First-principles data

Q: What does PBEsol give for ordered PbS0.2Te0.8 [R-3m] ((11-20) in-plane biaxial strain of +2.25%)?
A: The calculated smallest direct gap is 0.554 eV.

Q: What does r²SCAN give for TiCu2Rb2S4 [P42/mcm] ((001) in-plane biaxial strain of +0.5%)?
A: The calculated smallest direct gap is 2.148 eV.

Task: estimate the r2SCAN+D3(BJ) result for beta-acetonitrile (C2H3N) [Cmc21].
Answer: calculated smallest direct gap 7.085 eV

Q: What does HSE12s give for SnMgLi2S4 [I-4]?
A: The calculated smallest direct gap is 3.771 eV.

Task: estimate the r²SCAN result for Hf3S5Se [Cm] ([010], [100] shear strain component = +1.5%).
Answer: calculated smallest direct gap 1.449 eV
Measurements on unstrained Hf3S5Se (alloy, P-3m1) find a band gap of 1.73 eV (300 K, optical absorption edge).

Q: What does r²SCAN give for InAl2As3 [Cmc21] (+1.5% strain applied along the [001] axis)?
A: The calculated smallest direct gap is 1.592 eV.

Q: What does HSE06+D3(BJ) give for Sn3S5Se [P3m1]?
A: The calculated smallest direct gap is 0.739 eV.

Q: What does HSE06 give for TiOF2 [Cmmm] (on the lattice of NbOF2)?
A: The calculated smallest direct gap is 3.217 eV.

Task: estimate the HSE06 result for Pb5GeSe3S3 [P4/mmm].
Answer: calculated smallest direct gap 0.689 eV and hole mass (harmonic mean over directions) 0.141 m_e

Q: What does HSE06+D3(BJ) give for GaAs5Se6Te3 [P3m1] ((0001) in-plane biaxial strain of -1.5%)?
A: The calculated smallest direct gap is 0.830 eV.

Q: What does rVV10 give for B20 RuSi ((111) in-plane biaxial strain of +0.75%)?
A: The calculated smallest direct gap is 0.326 eV.
Experiment gives unstrained RuSi (P213) a band gap of 0.31 eV (activated resistivity).

Q: What does DD-r2SCANH give for C10H18 [P21/c]?
A: The calculated smallest direct gap is 9.625 eV.